Simulation summary

Q: What does PET-OMat-S (machine-learned potential) give for rhombohedral Ga2AlB2N5 (R3m, no. 160) (at 6 GPa)?
A: The volume is 9.0 Å³/atom.

Task: estimate the LDA result for tetragonal SrNi2Sb2 (I4/mmm, no. 139).
Answer: volume 19.9 Å³/atom

Task: estimate the HSE06 result for orthorhombic Ga3PAs2 (Immm, no. 71).
Answer: volume 18.2 Å³/atom

Task: estimate the rVV10 result for U2NBiS2 (P-4m2).
Answer: volume 20.9 Å³/atom

Task: estimate the SevenNet-0 (machine-learned potential) result for cubic silver (Ag) (Fm-3m, no. 225).
Answer: volume 18.1 Å³/atom
Measurements on it find a volume of 17.06 Å³/atom (diffraction).

Task: estimate the PBEsol result for rhombohedral YPd4Cu2Si (R-3m, no. 166) (+0.75% (0001) biaxial strain).
Answer: volume 15.0 Å³/atom

Q: What does PBEsol give for trigonal Mg3Zn3S2Se4 (P3m1, no. 156)?
A: The volume is 23.1 Å³/atom.

Task: estimate the SevenNet-0 (machine-learned potential) result for cubic FeRh2Ge (Fm-3m, no. 225).
Answer: volume 14.1 Å³/atom

Q: What does r2SCAN give for monoclinic CdCuZn2O4 (P2/m, no. 10)?
A: The volume is 10.7 Å³/atom.

Q: What does SevenNet-0 (machine-learned potential) give for orthorhombic W2Ru3IrCo2 (Pmm2, no. 25)?
A: The volume is 13.8 Å³/atom.

Q: What does PBEsol give for trigonal Nb4Ga2BC (P-31m, no. 162)?
A: The volume is 14.5 Å³/atom.

Task: estimate the r2SCAN+D3(BJ)-ATM result for triclinic C11H15AuCl2N2O2 (P1, no. 1).
Answer: volume 10.0 Å³/atom
In the lab, C11H15AuCl2N2O2 (P1) shows a volume of 10.55 Å³/atom (296 K, diffraction).

Q: What does PBEsol give for hexagonal LaPt2Ga (P6_3/mmc, no. 194)?
A: The volume is 20.1 Å³/atom.

Task: estimate the LDA result for tetragonal Pb3Zn2S5 (I-4m2, no. 119).
Answer: volume 26.2 Å³/atom

Q: What does PBEsol give for CoPdSi2 (P4mm)?
A: The volume is 12.5 Å³/atom.

Task: estimate the CHGNet 0.3.0+D3(BJ) (machine-learned potential) result for orthorhombic ordered Sn0.5Ge0.5O2 (Cmmm, no. 65) (-2.4% (100) biaxial strain).
Answer: volume 10.6 Å³/atom

Task: estimate the HSE06+D3 result for C18H14O2Se2 (P-1) (+1.5% biaxial strain in the (001) plane).
Answer: volume 11.1 Å³/atom

Task: estimate the MACE-MPA-0 (machine-learned potential) result for trigonal ordered Cd0.125Zn0.875O (P3m1, no. 156).
Answer: volume 12.9 Å³/atom

Q: What does PET-MAD-S 1.6 (machine-learned potential) give for MgPb4S5 (R-3m) (-1.5% uniaxial strain along [11-20])?
A: The volume is 24.8 Å³/atom.

Task: estimate the PBEsol result for Ta5Mn4Ni (P4/mmm) (at 4 GPa).
Answer: volume 13.7 Å³/atom

Task: estimate the r2SCAN result for TaIrCo4 (F-43m) (+0.75% biaxial strain in the (001) plane) (remark: doubtful).
Answer: volume 12.4 Å³/atom

Q: What does PBEsol give for hexagonal Ba2PdNiSb2 (P-6m2, no. 187)?
A: The volume is 28.1 Å³/atom.

Task: estimate the r2SCAN-L result for V5Ta (P-62m).
Answer: volume 14.6 Å³/atom

Q: What does SevenNet-l3i5 (machine-learned potential) give for orthorhombic CdZnSSe (Pmm2, no. 25)?
A: The volume is 24.8 Å³/atom.